DFT results

* HCrO2 (#87): r²SCAN+rVV10 (remark: doubtful: it includes the strain energy of another functional's geometry) ΔE relative to Cmcm 64.21 meV/atom
* CaPbF4 (#166), ε_biax = -1% in the (0001) plane: HSE06@PBE computed band gap 5.80 eV
* PFeNi2O6 (R3): PBE E_f -1.17 eV per atom
* CdSnHg2Se4 (Pmmm), on the lattice of CdSnHg2S4: PBEsol computed band gap 0.00 eV
* La2NiTiO6 (#123): CHGNet 0.3.0 (machine-learned potential) bulk modulus 164 GPa
* AlB7N8 (Fmm2), at 1 GPa: PBE+D3(BJ) computed min. direct gap 3.604 eV
* KBaFe4As4 (#12): SCAN net magnetic moment μ 0.81 μ_B/atom
* 3C-SiC (F-43m): PBE electron effective mass 0.30 m₀; vs experiment: electron mass 0.31 m_e (zincblende)
* Bi4S3Se3, sheet: PBEsol+D3 ionization energy 6.33 eV
* Cu2InAlO4 (#164): MACE-MPA-0 (machine-learned potential) volume 12.3 Å³ per atom
* PtSn4 (#68): PBEsol density of electronic states g(E) within roughly 0.2 eV on either side of the Fermi level 0.343 states/eV per atom
* ScCoSi (Pnma), -0.75% uniaxial strain along [100]: PBEsol unit-cell parameter a 6.341 Å, cell parameter along the b axis 3.957 Å, lattice constant c 6.758 Å, theoretical density 5.170 g/cm^3, ⟨d_NN⟩ 2.425 Å, shortest Sc–neighbor distance in the first coordination shell 2.681 Å; vs experiment: ScCoSi (Pnma): a = 6.401 Å (powder, Guinier X-ray diffraction, on the paper's own axes)
* Al3Bi3N8 (P-6), at 15 GPa: vdW-DF2 computed band gap 0.00 eV
* Hf6AlSiC4 (#187): PET-MAD-S 1.6 (machine-learned potential) bulk modulus 158 GPa
* Ag3PTe4 (#121): PET-OMat-S (machine-learned potential) min. optical phonon freq. at Γ (imag. as negative) 26.70 cm⁻¹
* rutile (TiO2), sheared by +3% between the [001] and [100] axes: r2SCAN (remark: doubtful) electron effective mass 0.87 m₀; vs experiment: unstrained TiO2 (anatase, I41/amd): electron mass 1 m_e (single crystal)
* Zr2Ti3N5 (C2/m), -1.2% uniaxial strain along [001]: PBE volume 10.6 Å³ per atom
* Zn2MoWO8 (#82): HSE06@PBE computed min. direct gap 4.811 eV
* AuIn (#74): PBEsol density of electronic states g(E) within roughly 0.2 eV on either side of the Fermi level 0.275 states/eV per atom, mean magnitude of the group velocity on the Fermi surface 10.38 10⁵ m/s
* In3GaAl2N6 (#156), +1.5% equibiaxial strain in (10-10), other strain components zero: r2SCAN energy difference ΔE with respect to the unstrained lattice 6.687 meV/atom, mean in-plane stress (negative in compression) 5.593 GPa
* Cd5BeS3Se3 (#156): PBEsol min. optical phonon freq. at Γ (imag. as negative) 23.39 cm⁻¹
* bixbyite Y2O3: PBEsol electron effective mass 0.52 m₀
* Cr6PSb5 (#155): SevenNet-l3i5 (machine-learned potential) E_f -0.02 eV per atom
* BGaAl2Sb4 (#8): r2SCAN theoretical density 4.899 g/cm^3, ⟨d_NN⟩ 2.485 Å, unit-cell parameter a 13.95 Å, cell parameter along the b axis 4.180 Å, lattice constant c 7.329 Å, β (conventional cell) 99.66 degrees